DFT results

full-Heusler TaFe2Al by PET-OMat-S (machine-learned potential) → formation energy -0.45 eV/atom
orthorhombic Ca2PdO4 (calcium palladium oxide) in No. 65 by M06-SX → theoretical band gap E_g 3.43 eV
orthorhombic Hf-In-Ga compound Hf2InGa in No. 38 by PET-OMat-S (machine-learned potential) → cell volume per atom 20.5 A^3/atom
trigonal TiPt3S6Te2 in No. 156 by rVV10 → cell volume per atom 21.4 A^3/atom
hexagonal CaAu3SnGe (calcium gold tin germanide) in No. 187 by r²SCAN → N(E) within ~0.2 eV of E_F 0.413 states/eV per atom, elastic modulus C11 35.92 GPa, elastic modulus C12 111.4 GPa, elastic modulus C13 73.96 GPa, elastic modulus C33 144.9 GPa, elastic modulus C44 -0.20 GPa
tetragonal Sr2RhAuN (strontium rhodium gold nitride) in No. 123 by GGA-PBEsol → lowest zone-center optical phonon frequency (negative if imaginary) 33.41 cm⁻¹, phonon-limited basal-plane resistivity at 300 K 20.40 μΩ-cm, phonon-limited resistivity along the c axis at 300 K 3.239 μΩ-cm, electron-phonon coupling strength λ 0.172, electron mean free path λ (300 K) 18.99 nm
trigonal MgCd2HgSe4 (magnesium cadmium mercury selenide) in No. 156 by HISS+SOC → CBM effective mass 0.12 m₀
zircon-type lutetium orthovanadate in No. 141, +2.4% equibiaxial strain in (001) by SevenNet-0+D3(BJ) (machine-learned potential) → lowest zone-center optical phonon frequency (negative if imaginary) 88.75 cm⁻¹
HF in Cmc21, at 1 GPa by HSE06+D3 (remark: doubtful: two programs disagree under rVV10) → cell volume per atom 8.2 A^3/atom
rhombohedral Mn-Pd compound MnPd3 in No. 166 by rVV10 → N(E) within ~0.4 eV of E_F 1.010 states/eV per atom, near-E_F spin polarization 7.23 %, largest atomic spin magnetic moment 3.843 Bohr magnetons; vs experiment: MnPd3 (tetragonal, I4/mmm): ordered moment 4.1 μB (for Mn, 77 K)
chalcopyrite silver indium selenide, +1.5% equibiaxial strain in (110) by r²SCAN → cell volume per atom 28.5 A^3/atom; vs experiment: unstrained AgInSe2 (I-42d): volume 27.00 Å³/atom (diffraction)
Ba4H4At3I in I4mm by GGA-PBEsol (remark: without LO-TO splitting) → highest optical phonon frequency at Γ 813 cm⁻¹
tetragonal Hf-Zr-Ag compound Hf2ZrAg in No. 123 by GGA-PBEsol → N(E) within ~0.2 eV of E_F 0.740 states/eV per atom, average Fermi velocity 3.233 10⁵ m/s, G_H 51.20 GPa, E_Hill 134.0 GPa, elastic modulus C11 194.4 GPa, elastic modulus C12 54.04 GPa
triclinic NaAgHgGeSSe3 in No. 1 by HSE → d_max from S to its first coordination shell 2.680 angstrom
trigonal PbSWO6 in No. 143 by HSE → cell volume per atom 15.2 A^3/atom
rhombohedral Ag4SrP2 (silver strontium phosphide) in No. 166 by MS-B86bl → cell volume per atom 19.9 A^3/atom
hexagonal WTi2C2Si in No. 194 by r²SCAN → theoretical band gap E_g 0.00 eV
orthorhombic Ta-Nb-Cr-Mo compound TaNb2Cr2Mo in No. 65, +1.2% equibiaxial strain in (010) by r²SCAN → d_max from Ta to its first coordination shell 3.208 angstrom, strain along the (010) plane normal -1.261 %
RbScGeCl6 in P312, -2.25% biaxial strain in the (10-10) plane by r2SCAN+rVV10 → cell volume per atom 29.8 A^3/atom
tetragonal CuAl2AsSe2 in No. 119 by LDA (remark: without LO-TO splitting) → highest optical phonon frequency at Γ 407 cm⁻¹
L12 Ni3Ge, -0.8% strain applied along the [111] axis by r2SCAN-L → cell volume per atom 11.2 A^3/atom
Na2NiO2 in P-3m1 by r²SCAN → largest atomic spin magnetic moment 1.369 Bohr magnetons
cubic Cu7Te (copper telluride) in No. 225 by vdW-DF3-opt1 → bulk modulus B_0 134 GPa
monoclinic SrZnTeO5 in No. 15 by GW (G0W0 from HSE06) → theoretical band gap E_g 4.80 eV
tetragonal Ta2WSi2 (tantalum tungsten silicide) in No. 127 by PET-OMAD-S (machine-learned potential) → lowest zone-center optical phonon frequency (negative if imaginary) 84.20 cm⁻¹
Zr4Se3S5 in Cm by DD-RSH-CAM → theoretical band gap E_g 1.35 eV
Ti2NbV2Fe in C2/m, -3% biaxial strain in the (100) plane by r²SCAN → lowest zone-center optical phonon frequency (negative if imaginary) 127.0 cm⁻¹
tetragonal Mg-Ir-Au compound Mg3IrAu2 in No. 123 by r2SCAN+D3(BJ)-ATM → N(E) within ~0.2 eV of E_F 0.253 states/eV per atom
triclinic Y2AlInBr8 (yttrium aluminum indium bromide) in No. 2 by LDA (remark: without LO-TO splitting) → highest optical phonon frequency at Γ 221 cm⁻¹
tetragonal B4NAs2Sb in No. 121, at 0.5 gigapascals by EV93 → theoretical lowest direct band-gap energy E_dir 1.634 eV
rhombohedral InAl5P6 (indium aluminum phosphide) in No. 146 by GGA-PBEsol → cell volume per atom 21.2 A^3/atom
Cu2O in Pn-3m, -1.5% biaxial strain in the (111) plane by GGA-PBEsol → cell volume per atom 12.6 A^3/atom; vs experiment: unstrained Cu2O (Pn-3m): volume 12.96 Å³/atom (diffraction)